Simulation summary

Formula	Space group	Case	Theory	Remark	Result	measured
AlB2AsPSb	Cm	-	r²SCANh	-	computed band gap Eg 1.05 eV	-
Al5 W1	#182	-	r2SCAN	-	lattice constant a 4.870 Å; lattice constant c 8.828 Å	-
Pd3 V4	#191	-	r²SCAN+rVV10	-	cell volume per atom 14.2 Å³/atom	-
L10 CoNi	-	-	rMGGAC	-	DOS near EF (about ±0.2 eV) 1.090 states/eV per atom; mean Fermi speed 3.212 10⁵ m/s; electron spin polarization in an energy window around EF -76.59 %; largest local magnetic moment (spin contribution) 2.014 μ_B	CoNi (alloy, Fm-3m): ordered moment = 1.8 μB (for Co, neutron diffuse scattering)
Au1 Pd5(010) slab	#12	12.4 Å thin film	PBEsol	-	computed band gap Eg 0.00 eV	-
Fe1 I4 Rb2	#4	neutral missing iodine atom (site 1 of 4), 28-atom supercell	PBEsol0	-	computed E_gap (HOMO-LUMO) 1.220 eV; net spin magnetization integrated over the cell 15 μ_B; largest local magnetic moment (spin contribution) 3.577 μ_B	-
bismuth telluride	#160	two-dimensional structure, 3-layer slab	LDA	-	computed band gap Eg 0.33 eV	Bi2Te3 (rhombohedral tetradymite, R-3m): band gap = 0.14 eV (film, 10 layers, 300 K, ARPES)
La4Ag3Sn	I4/mmm	(100) surface, 10.8 Å film	PBEsol	-	surface formation energy 0.83 J/m2	-
L21 YCu₂In(110) slab	-	6.9 Å thin film	HISS	doubtful: it includes the strain energy of another functional's geometry	surface formation energy 1.34 J/m2	-
SnSeTe	Pnma	(010) surface, 4.0 Å film	r2SCAN	doubtful	DOS near EF (about ±0.2 eV) 0.993 states/eV per atom	-
Co3 Ir3 Ti2	#166	-	r2SCAN	-	lattice constant a 5.305 Å; lattice constant c 12.73 Å; D_calc 13.63 g cm⁻³; mean nearest-neighbour distance 2.617 Å; average distance between Ir and its 12 nearest neighbours 2.635 Å	-
Zr5Sn3S	P63/mcm	neutral Sn vacancy, 36-atom cell	PBEsol	-	DOS near EF (about ±0.4 eV) 0.589 states/eV per atom	-
Hf2NbWC4	C2/m	(010) surface, 7.9 Å film	r²SCAN+SOC	-	DOS near EF (about ±0.2 eV) 0.362 states/eV per atom	-
Ag1 Pt1 Ru2(112̄0) slab	#160	6.8 Å thin film	r2SCAN	-	mean nearest-neighbour distance 2.590 Å; film thickness t from the outermost nuclear positions 5.778 Å; separation of the closest pair of atoms 2.464 Å	-
Br2 H1 Tl1	#140	-	PBEsol	-	CBM effective mass 0.27 m_e	-
O6 Os2 Sr1(101̄1) slab	#162	3.4 Å thin film	HSE06	doubtful: it includes the strain energy of another functional's geometry	surface formation energy 0.55 J/m2	-
Ga4 In4 Mg1	#139	-	PBEsol	-	cell volume per atom 21.6 Å³/atom	-
1T-platinum disulfide	-	palladium incorporated on the platinum sublattice, 11.1% Pd doping	rVV10	-	computed E_gap (HOMO-LUMO) 0.155 eV	-
hafnium digermanide	-	thin film exposing the (100) face, t ≈ 8 Å, outermost Ge atoms replaced with Sn	PBEsol	-	computed band gap Eg 0.00 eV	-
Cd1 Hg6 S5 Se1 Te1	#8	-	Stillinger-Weber (force field)	-	cell volume per atom 26.5 Å³/atom	-
Cr1 I1 Se1	#59	-	rVV10	-	heat of formation -0.60 eV per atom	-
Co1 Hf1 In1 Ni1	#216	iron incorporated on the nickel sublattice, 1 out of 8	r²SCAN+rVV10	-	substitution energy 1.07 eV	-
Sb2 Te1 Zn1	#160	iodine incorporated on the tellurium sublattice, 1 out of 7	BEEF-vdW	-	substitution energy 0.01 eV	-
C3 Hf1 Si2	#44	-	LDA	-	computed band gap Eg 0.44 eV	-
strontium titanate	#167	neutral missing oxygen atom, 40-atom supercell	r2SCAN	doubtful: the moment doesn't fit the electron count, so bands are partly filled on this k-mesh	net spin magnetization integrated over the cell 1.285 μ_B; largest local magnetic moment (spin contribution) 0.166 μ_B	-
Hf1 Ta2 Te6	#12	two-dimensional structure, 2-layer slab	rVV10	-	cleavage energy Ecl 0.50 J/m2	-
As1 Co2 Mg1 P1	#42	-	r2SCAN	-	transverse acoustic velocity vT in polycrystalline form 2.951 km s⁻¹; Debye temperature ΘD from the average sound velocity 413.0 K	-
Cu1 Ga3 Hf3	#12	tantalum incorporated on the hafnium sublattice (9-fold site), 1 out of 18	PBEsol	-	substitution energy 0.85 eV	-
Al9 Mo2 Pt1	#146	zinc incorporated on the aluminum sublattice (site 3 of 5), 1 out of 36	PBEsol	-	DOS near EF (about ±0.4 eV) 0.414 states/eV per atom	-
Br2 Cl1 In1 Sr1	#11	-	HSE06	-	separation of the closest pair of atoms 2.953 Å	-
Fe1 S1 Se1(010) slab	#14	11.0 Å thin film	HISS	-	computed direct gap Eg,dir 3.085 eV	-
SrNiO3	P63mc	-	PBEsol+DMFT	-	computed band gap Eg 2.02 eV	-